Calculated properties

Compound & Symmetry & System & Theory & Remark & Result & experimental value \\
\hline
orthorhombic Y$_{2}$Ir$_{2}$In & Immm & under biaxial strain of -1.5% in the (100) plane & LDA & - & atomic volume 20.2 Å^3/atom & - \\
hexagonal ZrNiSi & P6$_{3}$mc & - & LDA & - & E$_{f}$ -0.93 eV atom⁻¹ & - \\
tetragonal PtS & - & under biaxial strain of -2.4% in the (110) plane & PET-OMat-S (machine-learned potential) & - & atomic volume 18.9 Å^3/atom & unstrained PtS (P42/mmc): volume 18.36 Å³/atom (diffraction) \\
monoclinic AgPbBr$_{3}$ & Pm & under biaxial strain of +2.4% in the (001) plane & r2SCAN & - & distance from bromine to the furthest atom in its first coordination sphere 3.287 angstrom & - \\
trigonal Nb$_{2}$CuCS$_{2}$ & P3m1 & under 10 GPa pressure & PBEsol & without LO-TO splitting & top zone-centre optical mode 686 cm-1 & - \\
monoclinic GaTaSe$_{4}$ & P2/c & in the unit cell of InTaSe$_{4}$ & HSE06 & - & calculated band gap 0.84 eV & - \\
monoclinic CaC$_{2}$N$_{2}$Se$_{2}$ & C2/c & ε_[010] = +2.4%, uniaxial & HSE06 & - & calculated band gap 4.04 eV & - \\
chalcopyrite AgAlTe$_{2}$ & - & - & PBEsol on HSE06 bands with spin–orbit coupling & - & 300 K electron mobility averaged over x, y and z 1241 cm² V⁻¹ s⁻¹; basal-plane electron mobility at 300 K 1220 cm² V⁻¹ s⁻¹; c-axis electron mobility μ$_{n}$ (300 K) 1282 cm² V⁻¹ s⁻¹; directionally averaged hole mobility at 300 K 192.4 cm² V⁻¹ s⁻¹; mobility of holes parallel to the basal plane at T = 300 K 162.4 cm² V⁻¹ s⁻¹; μ$_{h}$ along c at 300 K 252.3 cm² V⁻¹ s⁻¹ & - \\
hexagonal CaCdSi & P6$_{3}$/mmc & - & HISS & without LO-TO splitting & top zone-centre optical mode 301 cm-1 & - \\
trigonal IrSF & P3m1 & under 6 GPa pressure & optPBE-vdW & - & atomic volume 14.7 Å^3/atom & - \\
trigonal Zr$_{3}$S$_{2}$Se$_{4}$ & P$\bar{3}$m1 & under biaxial strain of -2% in the (0001) plane & SCAN+rVV10 & - & total energy per atom referenced to zero strain 9.900 meV/atom; average of the two in-plane principal stresses (tension taken as positive) -3.220 GPa & - \\
Sr2MnO3 & Immm & - & PBEsol & - & DOS within ~0.2 eV of E$_{F}$ 0.186 states/eV per atom; electron spin polarization in an energy window around E$_{F}$ -21.95 %; Hill shear modulus 65.81 GPa; Young's modulus (Voigt–Reuss–Hill average) 162.2 GPa; largest single-site spin moment (m$_{max}$) 2.741 μB; ν (Hill average) 0.233 & - \\
orthorhombic MnCrB$_{2}$ & Amm2 & - & HSE06 & - & E$_{f}$ -0.12 eV atom⁻¹ & - \\
Y3ZnHgIn & I4/mmm & - & PET-OMat-S (machine-learned potential) & - & incompressibility 59 GPa & - \\
monoclinic AuAlS$_{2}$ & C2/c & under biaxial strain of -0.75% in the (001) plane & PBEsol & doubtful & average ε$_{∞}$ 9.153; long-wavelength refractive index n$_{∞}$ averaged over polarisation directions 3.025 & - \\
hexagonal RbCaAt$_{3}$ & P6$_{3}$/mmc & - & r2SCAN & - & m$_{e}$* 0.28 mₑ & - \\
hexagonal Cd$_{2}$Al & P$\bar{6}$2m & - & HISS & - & calculated band gap 0.00 eV & - \\
Mg3GaN3 & P4/mmm & - & HSE06 & - & DOS within ~0.2 eV of E$_{F}$ 0.123 states/eV per atom; Hill shear modulus 36.60 GPa; Young's modulus (Voigt–Reuss–Hill average) 98.51 GPa; elastic constant C$_{11}$ 238.0 GPa; elastic constant C$_{12}$ 18.61 GPa; elastic constant C$_{13}$ 42.80 GPa & - \\
monoclinic Ag$_{4}$SiGeSe$_{6}$ & Cm & - & PBEsol & - & atomic volume 24.5 Å^3/atom & - \\
4H-ZnS & - & ε_[0001] = +1%, uniaxial & GLLB-SC & doubtful: the result may owe much to the strain of another method's geometry & calculated direct gap E$_{g}$,dir 3.464 eV & unstrained ZnS (4H, P63mc): band gap 3.85 eV \\
monoclinic RhGaBr$_{6}$ & C2 & - & rVV10 & - & E$_{f}$ -0.89 eV atom⁻¹ & - \\
trigonal RhPt$_{2}$Al$_{2}$ & P$\bar{3}$m1 & - & HSE06 & - & min. optical phonon freq. at Γ (imag. as negative) 119.0 cm-1 & - \\
hexagonal Sc$_{2}$ZrO & P6$_{3}$/mmc & - & LDA & - & calculated band gap 0.00 eV & - \\
rhombohedral Mg$_{2}$Cd$_{3}$S$_{5}$ & R3m & under 1 GPa pressure & PBEsol & - & atomic volume 23.4 Å^3/atom & - \\
monoclinic SrBi$_{2}$O$_{4}$ & C2/m & - & r²SCAN+D3(BJ) & - & minimum distance from Bi to its nearest neighbors 2.009 angstrom; distance from bismuth to the furthest atom in its first coordination sphere 2.277 angstrom & - \\
La2CuO4 & Cmce & - & r2SCAN & without LO-TO splitting & top zone-centre optical mode 659 cm-1 & highest zone-centre phonon 684 cm⁻¹ (10 K, infrared reflectance with Kramers-Kronig analysis) \\
zinc-blende SiGe & - & under 4.5 GPa pressure & WC & - & atomic volume 20.7 Å^3/atom & - \\
Ba3Ca3BiSb2H3 & R32 & - & HSE06 & - & E$_{f}$ -0.92 eV atom⁻¹ & - \\
tetragonal YTi$_{2}$Ru$_{3}$ & P4/mmm & - & r2SCAN & - & min. optical phonon freq. at Γ (imag. as negative) 88.44 cm-1 & - \\
YLu2F3Br6 & C2/m & - & SevenNet-l3i5+D3(BJ) (machine-learned potential) & - & atomic volume 27.4 Å^3/atom & - \\
ZrPtSi2 & R-3m & - & LDA & without LO-TO splitting & top zone-centre optical mode 353 cm-1 & - \\
Zr2CO & R-3m & at 4 GPa & r2SCAN & - & DOS within ~0.2 eV of E$_{F}$ 0.277 states/eV per atom; mean Fermi speed 6.794 10⁵ m/s; direction-averaged ω$_{p}$ 5.975 eV; intraband plasma frequency ω$_{p}$ (E ∥ ab) 6.843 eV; Drude plasma energy ħω_p along the c axis 3.664 eV; direction-averaged resistivity scaling figure of merit (ρ$_{0λ}$) 11.98 10⁻¹⁶ Ω m² & - \\